At the r2SCAN-L level, the (001) Rh₂Cr surface (Cmcm, orthorhombic) (10.5 Å slab) shows a calculated band gap of 0.00 eV.
At the r²SCAN level, the (100) CoHf₂Ge₂ surface (P4/mbm, tetragonal) (6.2 Å slab) shows a calculated band gap of 0.00 eV.
In experiments on MoWS4 (alloy, P63/mmc), the band gap is 1.4 eV (photoluminescence at ambient conditions). According to r2SCAN+D3(BJ), MoWS₄ (Cm, monoclinic) has a calculated band gap of 1.03 eV.
According to HISS, the (010) CdRbGeAs₂ surface (P-1, triclinic) (15.6 Å slab) has a calculated band gap of 1.71 eV.
At the M06-SX level, Al₂In₂CaSrTe₄Se₄ (P2, monoclinic) shows a calculated band gap of 2.07 eV.
According to r²SCAN, TiWHf₂O₈ (Immm, orthorhombic) has a calculated band gap of 0.00 eV.
According to HSE12, the (10-10) Mo₂FeKO₈ surface (P-3m1, trigonal) (4.9 Å slab) (remark: doubtful: the cell's symmetry or starting geometry may have kept it from a lower structure) has a calculated band gap of 3.06 eV.
According to HSE06, the (110) RhWV₂ surface (P4/mmm, tetragonal) (8.6 Å slab) has a calculated band gap of 0.00 eV.
At the HSE06 level, the (010) Ba₂CN₂I₂ surface (C2/m, monoclinic) (4.7 Å slab) shows a calculated band gap of 4.17 eV.
According to HSE12s, the (100) surface of RbKSc2As2O (I4mm) (8.7 Å film) has a calculated band gap of 0.49 eV.
In the lab, Ni3Mn (ordered fcc, Pm-3m) shows a band gap of 0 eV (metallic, no gap). According to HSE06, Ni₃Mn (R-3m, rhombohedral) has a calculated band gap of 0.00 eV.
At the HSE06 level, the (100) surface of TiRhPtAu (I-4m2) (9.9 Å film) shows a calculated band gap of 0.00 eV.
At the HSE06 level, the (100) AgAuBaGe₂ surface (I-4m2, tetragonal) (6.9 Å slab) shows a calculated band gap of 0.00 eV.
According to r2SCAN+rVV10, HfNiSi3 (Cmmm) has a calculated band gap of 0.00 eV.
At the HSE06+D3(BJ) level, CdSbI (P2₁/m, monoclinic) shows a calculated band gap of 0.67 eV.
As measured, bulk Gd2O3 (Ia-3) has a band gap of 5.6 eV. At the HSE06 level, the (11-20) A-type gadolinium oxide surface (5.6 Å slab) shows a calculated band gap of 3.01 eV.